Within CHGNet 0.3.0 (machine-learned potential), orthorhombic ordered In0.5Al0.5N in No. 31 is found to have a bulk modulus B0 of 151 GPa.

Within r2SCAN+D3(BJ)-ATM, a cubic CdH2(111) slab in No. 225 (11.7 Å thick film) (remark: doubtful: the cells may differ in a second way, such as a distortion that only some of them made, so their differences needn't come from the stated change) is found to have an electron work function of 3.81 eV.

Within PBE+D3(BJ), monoclinic WMo3Te7S in No. 6 is found to have a volume of 23.6 A^3/atom.

Within GGA-PBE, an isolated sheet of MnP2GeSe6 is found to have an ionization potential of 5.12 eV.

Within GGA-PBEsol, an orthorhombic YCrO3(001) slab (5.2 Å thick film) (remark: not the ground state) is found to have a mean nearest-neighbour (NN) spacing of 1.964 Å, an extent of the slab's atomic coordinates along the surface normal of 4.262 Å and a smallest interatomic separation of 1.887 Å.

an anti-rutile Ti2N(100) slab (12.4 Å thick film) was studied in RPBE, where its average DOS within approximately ±0.2 eV of the Fermi level equals 0.881 states/eV per atom.

tetragonal SrPbZr2O6 in No. 99 was studied in MACE-MPA-0+D3(BJ) (machine-learned potential), where its E_f equals -3.04 eV per atom.

Within GGA-PBE, hexagonal ordered W0.5Mo0.5Ru3 in No. 187 is found to have an average DOS within approximately ±0.4 eV of the Fermi level of 0.931 states/eV per atom.

A Ba_Cs center in perovskite CsCdF3 (substituted fraction x = 1/8) was studied in GGA-PBE, where its length of lattice vector a equals 4.573 Å, its average nearest-neighbor distance at the 12-coordinate dopant site equals 3.002 Å and its change in average atomic volume equals 0.916 %.

An isolated sheet of Ge3Bi3Sb2AsSe12 was studied in r²SCAN (remark: doubtful), where its ionization potential equals 4.90 eV.

Within MACE-MPA-0+D3(BJ) (machine-learned potential), rhombohedral Mg3TeO6 in No. 148 is found to have an E_f of -2.39 eV per atom.

Within r2SCAN+SOC, a hexagonal TaN(10-10) slab in No. 189 (7.4 Å thick film) is found to have a surface formation energy of 2.95 J m-2.

Within AM05, C15 Laves phase BaPd2 in Fd-3m is found to have an average DOS within approximately ±0.4 eV of the Fermi level of 0.295 states/eV per atom.

A (010) film of PdSn (about 8 Å thick, with Au for the outermost Pd) was studied in GGA-PBE, where its mean nearest-neighbour (NN) spacing equals 2.742 Å, its z_max − z_min of the atomic positions equals 6.643 Å and its dNN between a substituted site and the rest of the film equals 2.769 Å.

Within RPBE, a monoclinic PtNi4(100) slab in No. 12 (10.8 Å thick film) is found to have an electron work function of 4.44 eV.

hexagonal ordered InSe0.5S0.5 in No. 186 was studied in rVV10 (remark: doubtful: the gap is so narrow that the bands may be inverted), where its directional harmonic mean hole mass ⟨1/mh*⟩⁻¹ equals 0.162 m_e.

A neutral In-on-Al antisite (next to 4 P) in In2Al2P3As in Amm2 (32-atom cell, from the pure elements) was studied in r2SCAN+D3(BJ)-ATM, where its E_form equals 0.62 eV.

Within rev-vdW-DF2, an orthorhombic IrCuAl2(110) slab in No. 67 (6.5 Å thick film) (remark: doubtful: it includes the strain energy of another functional's geometry) is found to have a surface formation energy of 1.83 J m-2.

Within GGA-PBEsol, Se substituting for Sb in Al4As3Sb in Pmm2 (1 in 4) is found to have a ΔE_sub of -0.38 eV.

The (010) surface of In2AlPAs2 in Cm (8.3 Å film) was studied in PET-MAD-S 1.6+D3(BJ) (machine-learned potential), where its surface formation energy equals 0.82 J m-2.

a rhombohedral ordered Sc0.5In0.5N(11-20) slab in No. 166 (6.5 Å thick film) was studied in MACE-MPA-0 (machine-learned potential), where its surface formation energy equals 1.63 J m-2.

an α-quartz SiO2(10-10) slab in No. 154 (7.1 Å thick film) was studied in GGA-PBEsol (remark: doubtful: the cell's symmetry or starting geometry may have kept it from a lower structure), where its EA equals 5.30 eV. When SiO2 (amorphous) is measured, the electron affinity is 0.9 eV (300 K, approximate).

Within GGA-PBE, monoclinic YAlSc4N6 in No. 8 is found to have a mean interatomic distance between yttrium and its 6 nearest neighbouring atoms of 2.347 Å and a mean interatomic distance between aluminum and its 6 nearest neighbouring atoms of 2.182 Å.

A Sb_Sn center in trigonal TiSn2S6 in No. 164 (substituted fraction x = 1/8) was studied in PET-OMat-S (machine-learned potential) (remark: doubtful: it includes the strain energy of another functional's geometry), where its ΔE_sub equals 0.98 eV.

a cubic BP(110) slab (16.0 Å thick film) was studied in GGA-PBEsol, where its mean nearest-neighbour (NN) spacing equals 1.938 Å, its extent of the slab's atomic coordinates along the surface normal equals 14.67 Å and its smallest interatomic separation equals 1.890 Å.

Within PBE+D3(BJ), RuIrBr6 in P-31m is found to have a length of lattice vector a of 6.471 Å and a c-axis length of 5.857 Å.

A neutral Ga_In center in rhombohedral InGaAl2O6 in No. 146 (40-atom supercell) was studied in GGA-PBEsol, where its average outward breathing displacement of the defect's nearest neighbours equals -0.109 Å and its maximum displacement of a host atom from its unrelaxed position equals 0.156 Å.

Within GGA-PBE, monoclinic Al6AsP2Sb3 in No. 8 is found to have a computed lowest direct band-gap energy E_dir of 0.441 eV.

tetragonal KMnP in No. 129 was studied in SevenNet-0 (machine-learned potential) (remark: not the ground state), where its E_f equals -0.47 eV per atom.

The (010) surface of MgZn2Se3 in Imm2 (12.2 Å film) was studied in HSE06@PBE, where its ionization potential equals 6.70 eV.

Within r2SCAN+D3(BJ), A7 Sb is found to have a volume of 30.5 A^3/atom. When Sb (R-3m) is measured, the volume is 29.99 Å³/atom (78 K, diffraction).

TiNbN2 in I41/amd was studied in GGA-PBEsol, where its E_f equals -1.59 eV per atom.